1. ScMnCu2 in P4/mmm: PBEsol+SOC density of states within about 0.2 eV of the Fermi level 0.789 states/eV per atom, largest spin moment on one atom 2.540 μB, largest orbital moment on one atom, in size 0.031 μB
2. Au4Mn2Li3 in C2/m: GGA-PBEsol net moment 0.89 μB per atom
3. CsCl-type MnPd, (001) in-plane biaxial strain of -2.4%: r²SCAN (remark: not the ground state) density of states within about 0.2 eV of the Fermi level 0.365 states/eV per atom, mean Fermi velocity 6.402 10⁵ m/s, spin polarisation near the Fermi level -24.80 %, largest spin moment on one atom 4.259 μB, orbital moment of the most magnetic element 0.000 μB, mean in-plane stress, positive in tension 1.051 GPa [measured: unstrained MnPd (CuAuI type, P4/mmm): ordered moment 4.4 μB (for Mn, 298 K, neutron diffraction)]
4. B20 PtAl in P213, +1.5% uniaxial strain along [110], other dimensions held: r²SCAN density of states within about 0.2 eV of the Fermi level 0.198 states/eV per atom, energy relative to the unstrained cell 3.133 meV/atom, uniaxial stress, positive in tension 4.446 GPa
5. TlGaSSe in P6_3mc, ε_[11-20] = +1.2%, uniaxial: GAM theoretical smallest direct gap 0.368 eV
6. CuGa2Te4 in I-42m, initial space group I-42m: GGA-PBEsol elastic Debye temperature 179.8 K
7. Sr3Fe2O4Cl2 in I4/mmm: BEEF-vdW density of states within about 0.4 eV of the Fermi level 0.400 states/eV per atom, spin polarisation near the Fermi level -73.59 %, largest spin moment on one atom 3.134 μB [measured: ordered moment 2.82 μB (for Fe)]
8. Cd5Hg2STe6 in Cm, (001) in-plane biaxial strain of -1.2%: GW (G0W0 from r2SCAN) theoretical band gap 0.95 eV
9. Sc3FeGa3Ge2 in P-62m, (10-10) in-plane biaxial strain of -1%: SevenNet-l3i5 (machine-learned potential) energy relative to the unstrained cell 1.449 meV/atom, mean in-plane stress, positive in tension -1.370 GPa
10. CaSn2Se3 in P-3m1: r²SCAN mean electron mass 0.19 electron masses
11. BaLaMnO4 in I4mm: PET-OMat-S (machine-learned potential) lowest optical phonon at the zone centre (negative if imaginary) 64.91 cm⁻¹
12. Sr2Bi2O2Se3 in C2/m: r²SCAN theoretical smallest direct gap 1.550 eV
13. C10H14O4Pt in P-1: mBJ (remark: doubtful) hole mass (harmonic mean over directions) 2.992 m_e
14. Ta3Nb2CN4 in P3m1: HSE density of states within about 0.2 eV of the Fermi level 0.203 states/eV per atom
15. Mn2OsSi in F-43m: GGA-PBEsol (remark: without LO-TO splitting) top optical phonon 334 cm⁻¹
16. Mg4IrPtAl2 in P-6m2, at 4 GPa: WC volume 16.9 Å³ per atom
17. Zr2WAl in P4/mmm: optPBE-vdW elastic Debye temperature 314.9 K
18. K2HfRuO6 in Fm-3m: LDA density of states within about 0.2 eV of the Fermi level 0.498 states/eV per atom, largest spin moment on one atom 0.000 μB
19. CoNi7B4 in Amm2: GGA-PBEsol lattice constant a 6.952 Å, lattice constant b 4.199 Å, lattice constant c 6.962 Å, density 8.383 g/cm³, mean distance to the nearest neighbour 2.083 Å, shortest distance from Ni to its first shell of neighbours 2.101 Å
20. Zr3Ni4Zn2 in C2/m: r²SCAN volume 15.2 Å³ per atom
21. TiO3 in Cmcm: r2SCAN+rVV10 (remark: doubtful: it includes the strain energy of another functional's geometry) energy of formation -2.39 eV per atom
22. Al2Ga2S5Se in C2: HSE theoretical band gap 2.08 eV
23. Cu9ZnGa2 in P4/mmm: LDA volume 11.6 Å³ per atom
24. Mg2HgZn2Se5 in I-4m2: HSE (remark: doubtful: it includes the strain energy of another functional's geometry) energy of formation -0.96 eV per atom